Calculated properties

Co5IrNi3 (space group #157) by PET-OMat-S (machine-learned potential) (remark: without LO-TO splitting) -> highest-frequency Γ mode without LO–TO splitting 265 cm-1
titanium(I) fluoride (space group #166), P = 3 GPa by HISS -> theoretical Eg 0.00 eV
InGaSe2Te (space group #8) by optB88-vdW (remark: doubtful: it includes the strain energy of another functional's geometry) -> ΔEf -0.40 eV atom⁻¹
SrHg2In2 (space group #139), lattice fixed to that of SrHg2Al2 by MACE-MPA-0 (machine-learned potential) (remark: without LO-TO splitting) -> highest-frequency Γ mode without LO–TO splitting 178 cm-1
LaZrPO6 (space group #149) by DFT-LDA -> reciprocal of the direction-averaged inverse hole effective mass 1.114 m_e
RbK4AuSb2 (space group R-3m) by HSE -> atomic volume 38.0 Å3/atom
MgZn4O5 (space group R3m) by GGA-PBEsol -> theoretical smallest valence-to-conduction band gap at the same k-point 0.889 eV; vs experiment: Zn0.8Mg0.2O (alloy, Fm-3m): smallest direct gap = 4.73 eV (film, abstract says band gap)
MgTaRu2 (space group #123) by MACE-MPA-0 (machine-learned potential) -> atomic volume 15.7 Å3/atom
Zn3Al2Te6 (space group #146) by HISS -> theoretical smallest valence-to-conduction band gap at the same k-point 2.837 eV
AlGa (space group #166) by vdW-DF3-opt2 -> average DOS within approximately ±0.2 eV of the Fermi level 0.416 states/eV per atom, mean Fermi speed 13.67 10⁵ m/s
Ge3Si2C (space group #156), biaxial ε∥ = +1%, (10-10) plane by r²SCAN -> average DOS within approximately ±0.2 eV of the Fermi level 0.064 states/eV per atom, E_strain 2.424 meV/atom, mean biaxial stress (tension positive) 2.095 GPa
In3Ga4PAs6 (space group #8) by HISS -> theoretical smallest valence-to-conduction band gap at the same k-point 1.378 eV, reciprocal of the direction-averaged inverse hole effective mass 0.166 m_e
Mg3ScGaO6 (space group #160) by DD-r²SCANH -> theoretical smallest valence-to-conduction band gap at the same k-point 5.932 eV
NiAs-type CrSe (space group P63/mmc) by HSE (remark: not the ground state) -> ΔEf -0.75 eV atom⁻¹
BaCaTi2O6 (space group R3) by LDA+U -> reciprocal of the direction-averaged inverse hole effective mass 2.128 m_e
β-mercury(II) sulfide (space group #216), sheared by +1.2% between the [110] and [001] axes by GGA-PBEsol (remark: without LO-TO splitting) -> highest-frequency Γ mode without LO–TO splitting 172 cm-1; vs experiment: HgS (F-43m): highest zone-centre phonon = 177 cm⁻¹ (film, optical spectra)
AgCu (space group #129) by r²SCAN+SOC (remark: doubtful: it includes the strain energy of another functional's geometry) -> ΔEf 0.07 eV atom⁻¹
ZrAgGe2 (space group #129) by GGA-PBEsol -> atomic volume 17.5 Å3/atom
Ag2HgGeS2Se2 (space group C2) by r²SCAN -> atomic volume 24.6 Å3/atom
Ag2TeBr6 (space group R-3) by rVV10 -> bulk modulus 22 GPa
Sr4PoS3 (space group #221) by PET-MAD-S 1.6 (machine-learned potential) -> atomic volume 30.7 Å3/atom
trinickel nitride (space group #187) by PET-OMat-S (machine-learned potential) -> atomic volume 9.7 Å3/atom
Sr2SSe (space group P4/mmm) by TASK -> theoretical smallest valence-to-conduction band gap at the same k-point 3.899 eV
NaLiCdI4 (space group P2/m) by OFR2 -> atomic volume 32.4 Å3/atom